Compound; Symmetry; Case; Theory; Remark; Result; lab value
R-3m GeSb2Te4(0001) on R-3m MgAl2Se4(0001); -; -; r²SCAN+rVV10 with HSE06 band edges; this method missed its lab check; electron barrier from MgAl2Se4 into GeSb2Te4 -1.04 eV; -
Ga3IrY; Pm-3m, No. 221; -; r²SCAN; -; "electric field gradient Vzz at Ir 11.7 ×10²¹ V/m²; EFG asymmetry parameter η at the Ir site 0.00; magnitude of the Ir quadrupole coupling constant 231 MHz; frequency of the uppermost Ir NQR line 115 MHz"; -
Ni5Mn3; Cmmm, No. 65; -; r²SCAN with spin–orbit coupling; -; "anisotropy constant K 0.15 MJ/m³; E_MCA 0.022 meV per magnetic atom; μ₀H_a 0.50 T; κ (magnetic hardness) 0.58; upper limit of the energy product 113 kJ/m³"; -
PtFeTi2Sb2; I-42d, No. 122; conduction electrons; HSE06 with spin–orbit coupling; -; "peak relaxation-time-normalized power factor at 300 K 19 ×10¹⁰ W/(m K² s); peak relaxation-time-normalized power factor at 600 K 39 ×10¹⁰ W/(m K² s); peak relaxation-time-normalized power factor at 900 K 47 ×10¹⁰ W/(m K² s)"; -
IrRb2F6; P-3m1, No. 164; -; r²SCAN; -; "electric field gradient Vzz at Ir 44.0 ×10²¹ V/m²; EFG asymmetry parameter η at the Ir site 0.00"; -
GdTlSe2; R-3m, No. 166; -; r²SCAN with spin–orbit coupling; -; "anisotropy constant K 0.13 MJ/m³; E_MCA 0.097 meV per magnetic atom"; -
CoP2; P21/c, No. 14; -; GW (G₀W₀@r²SCAN); -; computed E_gap 0.80 eV; band gap = 0.34 eV (powder, temperature dependence of resistivity)
AuCo4Sc5; P4/mmm, No. 123; -; r²SCAN with spin–orbit coupling; -; "anisotropy constant K -0.047 MJ/m³; E_MCA -0.012 meV per magnetic atom"; -
AlIr3Y2; R-3m, No. 166; -; r²SCAN; -; "energy of the lowest plasmon mode 14.29 eV; width of the hyperbolic region 0.00 eV"; -
MoTlCsCl6; P312, No. 149; -; r²SCAN with spin–orbit coupling; -; "orbital magnetic moment of thallium with spins along c 0.005 μ_B; m_orb(Tl) for M ∥ [1 −1 0] 0.003 μ_B"; -
amorphous Ge0.74Bi0.2Al0.06O1.87; -; -; r²SCAN; a learned potential made the glass; static relative permittivity 9.117; -
bilayer ZnIn2S4 (group 186); -; -; r²SCAN+rVV10; -; "out-of-plane interlayer stiffness 47.6 GPa/nm; shear-mode force constant per unit area 14.2 GPa/nm; interlayer gap between outermost atomic planes 2.986 Å"; -